First-principles data

[WC] Mn2BiAs (P-6m2), (11-20) surface, 5.7 Å film: average DOS within approximately ±0.2 eV of the Fermi level = 0.621 states/eV per atom, spin polarization near the Fermi level = -3.88 %, largest local magnetic moment (spin contribution) = 3.566 Bohr magnetons
[GGA-PBEsol] HfZrSi2, (001)-oriented film, approximately 12 Å thick, indexed in the unit cell of the ordered structure: average DOS within approximately ±0.2 eV of the Fermi level = 0.594 states/eV per atom
[GGA-PBEsol] IrCu (11-20) surface (R-3m), 6.7 Å thick: average DOS within approximately ±0.2 eV of the Fermi level = 1.371 states/eV per atom
[RPBE] Li3In (110) surface (Fm-3m), 9.4 Å thick (remark: doubtful): average DOS within approximately ±0.2 eV of the Fermi level = 0.443 states/eV per atom
[optB88-vdW] VIr3 (100) surface (I4/mmm), 9.5 Å thick: average DOS within approximately ±0.2 eV of the Fermi level = 1.061 states/eV per atom
[r²SCAN] YPdGe (F-43m): average DOS within approximately ±0.2 eV of the Fermi level = 1.011 states/eV per atom, average Fermi velocity = 3.003 10⁵ m/s
[r²SCAN] IrGa3 (100) surface (P4_2/mnm), 13.0 Å thick: average DOS within approximately ±0.2 eV of the Fermi level = 0.352 states/eV per atom
[GGA-PBEsol] Cd3In (010) surface (Immm), 11.1 Å thick: average DOS within approximately ±0.2 eV of the Fermi level = 0.319 states/eV per atom
[GGA-PBE] YAlGe (100) surface (Cmcm), 8.1 Å thick: average DOS within approximately ±0.2 eV of the Fermi level = 0.455 states/eV per atom
[PBE+rVV10L] RuFe, (110)-oriented film, ~8 Å thick, outermost Ru replaced by Os: average DOS within approximately ±0.2 eV of the Fermi level = 1.323 states/eV per atom, spin polarization near the Fermi level = -28.96 %, largest local magnetic moment (spin contribution) = 2.724 Bohr magnetons
[GGA-PBEsol] HfZr3 (0001) surface (P6_3/mmc), 10.2 Å thick: average DOS within approximately ±0.2 eV of the Fermi level = 1.453 states/eV per atom
[optB88-vdW] CoPd (Pmmn): average DOS within approximately ±0.2 eV of the Fermi level = 1.110 states/eV per atom, average Fermi velocity = 2.889 10⁵ m/s, spin polarization near the Fermi level = -77.31 %, largest local magnetic moment (spin contribution) = 1.793 Bohr magnetons [expt.: Co0.5Pd0.5 (alloy, Fm-3m): ordered moment 1.97 μB (for Co, magnetic diffuse neutron scattering)]